First-principles data

DFT (r2SCAN) run on trigonal magnesium titanium oxide (Mg2TiO4) [P-3m1, No. 164] finished: lowest q = 0 optical phonon frequency ν_opt (minus sign if imaginary) = 94.55 1/cm, average ε_∞ = 3.286, isotropically averaged refractive index n(λ → ∞) = 1.813, n_e − n_o = 0.063; vs measured: Mg2TiO4 (cubic, Fd-3m): refractive index 1.959 (at 589 nm)
HSE03 run on trigonal Mo3TiC2Ge2 [P3m1, No. 156] finished: volume per atom = 13.1 Å^3/atom
DFT (PBEsol) run on MgSc2Ir [Fm-3m] finished: electronic density of states near the Fermi level (within about 0.2 eV) = 0.805 states/eV per atom, mean Fermi speed = 2.914 10⁵ m/s, directionally averaged bare plasma frequency = 3.557 eV, product of resistivity and electron mean free path, averaged over directions = 12.63 10⁻¹⁶ Ω m²
MACE-MPA-0 (machine-learned potential) run on BaZnTe2O7 [Ama2] finished: volume per atom = 15.0 Å^3/atom; vs measured: volume 14.12 Å³/atom (296 K, diffraction)
hybrid DFT (HSE06) run on orthorhombic intermetallic HfTi2Fe [Immm, No. 71] finished: electronic density of states near the Fermi level (within about 0.2 eV) = 0.578 states/eV per atom, mean Fermi speed = 3.104 10⁵ m/s
DFT (PBEsol) run on tetragonal zirconium oxide (ZrO2) [P42/nmc, No. 137], biaxially strained by +1% in the (100) plane finished: calculated energy gap = 3.99 eV; vs measured: unstrained ZrO2 (tetragonal, P42/nmc): band gap 5.8 eV
AM05 run on tetragonal MgHgGe2As4 [I-4, No. 82] finished: volume per atom = 25.0 Å^3/atom
PET-MAD-S 1.6 (machine-learned potential) run on LaYCuZn [F-43m] (remark: without LO-TO splitting) finished: highest phonon wavenumber at q = 0 (without LO–TO splitting) = 133 1/cm
PET-MAD-S 1.6 (machine-learned potential) run on monoclinic HfTiSi4C6 [Cm, No. 8] (remark: without LO-TO splitting) finished: highest phonon wavenumber at q = 0 (without LO–TO splitting) = 823 1/cm
DFT (r2SCAN) run on rhombohedral intermetallic Ca2Mg3Ag [R-3m, No. 166] finished: enthalpy of formation = -0.17 eV atom⁻¹
DFT (r2SCAN) run on orthorhombic titanium selenide (TiSe) [Pnma, No. 62] finished: volume per atom = 17.5 Å^3/atom; vs measured: volume 17.56 Å³/atom (diffraction)
DFT (PBEsol) run on orthorhombic intermetallic ScSn [Cmcm, No. 63] (remark: without LO-TO splitting) finished: highest phonon wavenumber at q = 0 (without LO–TO splitting) = 231 1/cm
DFT (r2SCAN) run on monoclinic calcium cadmium zinc sulfide (CaCdZnS3) [Cm, No. 8] finished: calculated lowest direct bandgap = 2.563 eV
DFT (LDA) run on monoclinic ScB3N4 [Pm, No. 6] finished: volume per atom = 7.9 Å^3/atom
HSE06+D3(BJ) run on monoclinic C2CdN2S2 [P21/c, No. 14] (remark: without LO-TO splitting) finished: highest phonon wavenumber at q = 0 (without LO–TO splitting) = 2236 1/cm
DFT (LDA) run on tetragonal intermetallic ScCuAl2 [P4/mmm, No. 123] finished: enthalpy of formation = -0.41 eV atom⁻¹
MACE-MPA-0 (machine-learned potential) run on orthorhombic SrCaAg2Zn2Si4 [C222, No. 21] finished: bulk modulus B = 66 GPa
OFR2 run on In2CS [I-42d] finished: enthalpy of formation = -0.01 eV atom⁻¹
hybrid DFT (HSE06) run on rhombohedral gallium aluminum antimonide (GaAl3Sb4) [R3m, No. 160] finished: calculated energy gap = 1.29 eV
MS0 run on cubic intermetallic HfAuIn [F-43m, No. 216] finished: volume per atom = 21.6 Å^3/atom
AM05 run on tetragonal intermetallic BaNiSn3 [I4mm, No. 107] finished: electronic density of states near the Fermi level (within about 0.2 eV) = 0.367 states/eV per atom
DFT (r2SCAN) run on orthorhombic magnesium cadmium sulfide (MgCd4S5) [Imm2, No. 44] finished: static dielectric constant κ = 8.4
DFT (PBEsol) run on Ba5Se4Te [Immm] finished: volumetric mass density = 5.150 g cm⁻³, mean nearest-neighbour (NN) spacing = 3.276 Å, a-axis lattice constant = 4.678 Å, lattice parameter b = 6.645 Å, c lattice constant = 23.45 Å, average of the 6 shortest interatomic distances from the Ba site = 3.316 Å
DFT (r2SCAN) run on hexagonal sodium silver lithium antimonide (NaAgLiSb) [P63mc, No. 186], biaxially strained by +1% in the (0001) plane finished: a-axis lattice constant = 4.856 Å, c lattice constant = 8.768 Å, volumetric mass density = 4.815 g cm⁻³, mean nearest-neighbour (NN) spacing = 2.876 Å, shortest bond length from Na to its first coordination sphere = 2.899 Å, first-shell Na bond distance (max.) = 3.710 Å